Computed values

In4PAs3 (Cmm2) | GFN1-xTB (tight binding) | shear modulus (Hill average) 15.39 GPa | Young's modulus (Hill average) 42.31 GPa | Poisson's ratio (Hill average) 0.374 | Vickers hardness (empirical estimate) 2.324 GPa | longitudinal speed of sound in a polycrystal 3.780 km/s | transverse speed of sound in a polycrystal 1.694 km/s
TiMo2N3 (P-3m1) | PET-OMat-S (machine-learned potential) | shear modulus (Hill average) 192.3 GPa | Young's modulus (Hill average) 478.8 GPa | elastic constant C11 492.3 GPa | elastic constant C12 170.9 GPa | elastic constant C13 215.2 GPa | elastic constant C33 673.4 GPa
HfZr4CN4 (R3m) | PET-MAD-S 1.6 (machine-learned potential) | shear modulus (Hill average) 141.7 GPa | Young's modulus (Hill average) 346.4 GPa | elastic constant C11 391.3 GPa | elastic constant C12 107.8 GPa | elastic constant C13 130.2 GPa | elastic constant C33 353.1 GPa
Ga2AlAs2Bi (I-4m2) | PBE (remark: doubtful) | shear modulus (Hill average) 29.02 GPa | Young's modulus (Hill average) 73.38 GPa | elastic constant C11 93.99 GPa | elastic constant C12 26.25 GPa | elastic constant C13 36.67 GPa | elastic constant C33 79.91 GPa
SiSn (P-6m2) | r2SCAN | shear modulus (Hill average) 41.40 GPa | Young's modulus (Hill average) 101.9 GPa | elastic constant C11 126.8 GPa | elastic constant C12 37.48 GPa | elastic constant C13 23.05 GPa
diamond cubic Si (Fd-3m) | rVV10 | shear modulus (Hill average) 62.86 GPa | Young's modulus (Hill average) 152.0 GPa | elastic constant C11 151.1 GPa | elastic constant C12 54.92 GPa | elastic constant C44 75.23 GPa [expt.: shear modulus = 64.1 GPa, Young's modulus = 160 GPa (roughly), C11 = 165.7 GPa (cubic, single crystal), C12 = 63.9 GPa (cubic, single crystal, 298 K), C44 = 79 GPa (diamond, single crystal, 298 K, p-type, 160 ohm cm, Debye-Sears effect)]
ScSbSe2Te (R3m) | SevenNet-l3i5+D3(BJ) (machine-learned potential) | shear modulus (Hill average) 18.25 GPa | Young's modulus (Hill average) 47.04 GPa | elastic constant C11 71.66 GPa | elastic constant C12 26.98 GPa | elastic constant C13 22.69 GPa | elastic constant C33 51.19 GPa
zinc silicon nitride (P-6m2) | PET-OMAD-S (machine-learned potential) | shear modulus (Hill average) 74.28 GPa | Young's modulus (Hill average) 199.4 GPa | elastic constant C11 279.8 GPa | elastic constant C12 206.1 GPa | elastic constant C13 150.1 GPa | elastic constant C33 323.6 GPa
hexagonal yttrium orthoaluminate (P63/mmc) | MACE-MPA-0+D3(BJ) (machine-learned potential) | shear modulus (Hill average) 82.16 GPa | Young's modulus (Hill average) 213.5 GPa | energy relative to the R-3c structure 87.67 meV/atom
W4Nb3 (C2/m) | MACE-MPA-0 (machine-learned potential) | shear modulus (Hill average) 97.07 GPa | Young's modulus (Hill average) 261.9 GPa
Ni2Sn (P63/mmc) | PET-OMat-S (machine-learned potential) | shear modulus (Hill average) 39.42 GPa | Young's modulus (Hill average) 108.8 GPa | elastic constant C11 235.9 GPa | elastic constant C12 166.2 GPa | elastic constant C13 72.40 GPa | elastic constant C33 266.1 GPa
AlSr2VO6 (P4/mmm) | PET-MAD-S 1.6 (machine-learned potential) | shear modulus (Hill average) 123.8 GPa | Young's modulus (Hill average) 302.2 GPa | elastic constant C11 326.1 GPa | elastic constant C12 111.3 GPa | elastic constant C13 116.7 GPa | elastic constant C33 280.6 GPa
CoPtFe (P3m1) | EAM (force field) | shear modulus (Hill average) 48.36 GPa | Young's modulus (Hill average) 132.9 GPa | elastic constant C11 282.4 GPa | elastic constant C12 152.1 GPa | elastic constant C13 114.2 GPa | elastic constant C33 269.1 GPa
Li6MoO6 (R-3) | PBE | shear modulus (Hill average) 48.85 GPa | Young's modulus (Hill average) 124.1 GPa | elastic constant C11 143.9 GPa | elastic constant C12 66.88 GPa | elastic constant C13 59.59 GPa
InAl2As2Sb (Cm) | MACE-MPA-0+D3(BJ) (machine-learned potential) | shear modulus (Hill average) 26.80 GPa | Young's modulus (Hill average) 70.82 GPa
Ba3ZrSn2O9 (P-3m1) | rigid-ion Morse (force field) | shear modulus (Hill average) 94.83 GPa | Young's modulus (Hill average) 237.9 GPa | elastic constant C11 286.3 GPa | elastic constant C12 97.68 GPa | elastic constant C13 99.81 GPa | elastic constant C33 284.6 GPa